Simulation summary

tetragonal SrTiO3 was studied in HSE06+D3(BJ)-ATM, where its calculated smallest direct gap equals 3.475 eV. In experiments on it, the band gap is 3.26 eV (perovskite, single crystal, 3 K, optical absorption).